PBEsol predicts that tetragonal BaCa<sub>2</sub>NBi (P4/mmm, No. 123) has a bulk modulus of 49 GPa.
r2SCAN gives the (010) surface of HfPdSi (Pnma) (7.7 Å film) (remark: doubtful: it includes the strain energy of another functional's geometry) a surface energy of 2.45 J/m².
PBE+D3(BJ) predicts that the ilmenite-type magnesium metastannate (0001) surface (R-3, No. 148) (slab thickness = 18.8 Å) has an ionization energy of 6.14 eV.
PBE predicts that the orthorhombic titanium tantalum cobalt silicide TiTaCo<sub>2</sub>Si<sub>2</sub> (100) surface (Pmn2<sub>1</sub>, No. 31) (slab thickness = 7.3 Å) has a density of states within about 0.2 eV of the Fermi level of 1.075 states/eV per atom.
PW91 gives a neutral Ge interstitial in zinc-blende SiGe (F-43m) (32-atom cell) a computed widest gap near the Fermi level of 0.587 eV and a computed gap between filled and empty levels of 0.000 eV. Experimentally, Si0.5Ge0.5 (alloy, amorphous) has an optical gap of 1.45 eV (film, hydrogenated a-Si,Ge:H, about 50 at.% Ge, glow discharge, Tauc plot).
PBEsol gives the trigonal Fe-Mn compound Fe<sub>2</sub>Mn (0001) surface (P-3m1, No. 164) (slab thickness = 11.9 Å) (remark: not the ground state; doubtful) a work function of 5.07 eV.
LDA predicts that a 2D slab of monoclinic tantalum tin sulfide TaSnS<sub>4</sub> (P2/m, No. 10) (1-layer-thick film) has a work function of 5.78 eV.
PBEsol predicts that the hexagonal zirconium tungsten carbide ZrWC<sub>2</sub> (11-20) surface (P-6m2, No. 187) (slab thickness = 6.1 Å) (remark: doubtful) has a density of states within about 0.2 eV of the Fermi level of 0.381 states/eV per atom.
vdW-DF-C09 gives the trigonal tungsten aluminum nitride WAlN<sub>2</sub> (11-20) surface (P3m1, No. 156) (slab thickness = 4.5 Å) a computed band gap of 0.00 eV.
r2SCAN predicts that Li2AgAl (F-43m) has a lattice constant a of 6.252 Å. In the lab, it shows a = 6.35 Å (diffraction).
PBE gives arsenic replacing selenium (AsSe) in trigonal SnPtS<sub>3</sub>Se (P3m1, No. 156) (biaxially strained by -0.8% in the ordered crystal's own (0001) plane, 1 out of 4) (remark: doubtful: the moment doesn't fit the electron count, so bands are partly filled on this k-mesh) a net spin moment of the cell of 0.778 μB and a largest spin moment on one atom of 0.313 μB.
PBEsol gives orthorhombic ordered Sn<sub>0.5</sub>Si<sub>0.25</sub>Ge<sub>0.25</sub>O<sub>2</sub> (Immm, No. 71) a density of 6.222 g/cm³, a mean distance to the nearest neighbour of 1.863 Å, a lattice constant a of 6.019 Å, a lattice constant b of 6.367 Å, a lattice constant c of 6.492 Å and a mean distance from Si to its 6 nearest neighbours of 1.832 Å.
HSE06@PBE predicts that the (0001) surface of hexagonal LaCl3 (P63/m) (6.6 Å film) has a computed smallest direct gap of 6.458 eV. As measured, bulk LaCl3 (P63/m) has a band gap of 7.0 eV.
HSE06 predicts that monoclinic Zn<sub>6</sub>S<sub>5</sub>Se (Cm, No. 8) has a computed widest gap near the Fermi level of 2.876 eV and a computed gap between filled and empty levels of 2.876 eV.
PBEsol predicts that a neutral Li-on-Hg antisite (14-fold site) in Li4MgHg2Ge (R3m) (32-atom cell) has a mean outward shift of the defect site's first shell of neighbours of 0.004 Å and a largest shift of a host atom of 0.104 Å.
PBEsol gives Al substituting for Si in 3C-SiC (F-43m) (1 in 27) a lattice constant a of 4.366 Å, a mean distance from the doped site to its 4 nearest neighbours of 1.976 Å and a change in volume per atom of 0.616 %.
PBE gives orthorhombic iron diantimonide (Pnnm, No. 58) a density of states within about 0.2 eV of the Fermi level of 0.799 states/eV per atom, a spin polarisation near the Fermi level of -66.24 % and a largest spin moment on one atom of 1.094 μB.
SCAN gives cubic Zn-Fe compound ZnFe<sub>15</sub> (Pm-3m, No. 221) a density of states within about 0.4 eV of the Fermi level of 0.788 states/eV per atom, a spin polarisation near the Fermi level of -53.42 % and a largest spin moment on one atom of 2.678 μB.
r2SCAN gives a neutral arsenic antisite on the antimony site (AsSb) in trigonal ordered InAs<sub>0.5</sub>Sb<sub>0.5</sub> (P3m1, No. 156) (36-atom cell, μ<sub>i</sub> = μ<sub>i</sub>(pure element)) (remark: doubtful) a formation energy of -0.35 eV.
MACE-MPA-0 (machine-learned potential) predicts that triclinic ordered Na<sub>0.5</sub>Li<sub>0.5</sub>Ag<sub>4</sub>Cl<sub>5</sub> (P-1, No. 2) has a bulk modulus of 36 GPa.
r2SCAN gives triclinic Li<sub>8</sub>SeS<sub>3</sub>O<sub>16</sub> (P1, No. 1) (remark: doubtful) a hole mass (harmonic mean over directions) of 8.470 m_e.
rev-vdW-DF2 predicts that a 2D slab of monoclinic ordered Sn<sub>0.5</sub>Ge<sub>0.5</sub>Se (P2<sub>1</sub>/m, No. 11) (1-layer-thick film) has an ionization energy of 4.95 eV.
BLYP gives the (100) surface of ScVAlAs (Pmn21) (5.6 Å film) a work function of 3.05 eV.
WC predicts that the tetragonal niobium monophosphide (110) surface (I4<sub>1</sub>md, No. 109) (slab thickness = 3.5 Å) has a work function of 4.33 eV.
LDA (VWN) gives a (11-20) surface slab of Th-Cd compound ThCd<sub>2</sub> (about 8 Å thick, with lanthanum in place of the outermost thorium) (remark: doubtful) a density of states within about 0.2 eV of the Fermi level of 0.953 states/eV per atom.
PBEsol predicts that C40 NbSi2 (P6222) has a volume of 14.4 Å³ per atom. In experiments on NbSi2 (P6222), the volume is 14.60 Å³/atom (diffraction).
PBEsol gives the A-type scandium sesquioxide (0001) surface (slab thickness = 5.5 Å) a surface energy of 0.61 J/m².
PBE gives indium replacing tin (InSn) in tetragonal rutile tin(IV) oxide (1/8 substitution) a computed widest gap near the Fermi level of 1.073 eV and a computed gap between filled and empty levels of 0.000 eV. Experiment gives undoped SnO2 (rutile, P42/mnm) a band gap of 3.5 eV.
PBE gives fcc elemental cadmium a bulk modulus of 48 GPa. In the lab, Cd (P63/mmc) shows a bulk modulus of 46.7 GPa (298 K, isothermal).
PBEsol gives the orthorhombic HfGeTe<sub>4</sub> (110) surface (Cmc2<sub>1</sub>, No. 36) (slab thickness = 11.5 Å) a computed band gap of 0.56 eV. When bulk HfGeTe4 (Cmc21) is measured, the optical gap is 0.6 eV (assuming an indirect gap, at room temperature, from a Tauc plot of absorption).
PBE gives B4N3P (Cm) a lattice constant a of 9.114 Å, a lattice constant b of 2.734 Å and a lattice constant c of 4.794 Å.
PBE+D3(BJ) gives monoclinic AgBi<sub>2</sub>S<sub>3</sub>Br (P2<sub>1</sub>/m, No. 11) (remark: doubtful: it includes the strain energy of another functional's geometry) a formation energy of -0.53 eV per atom.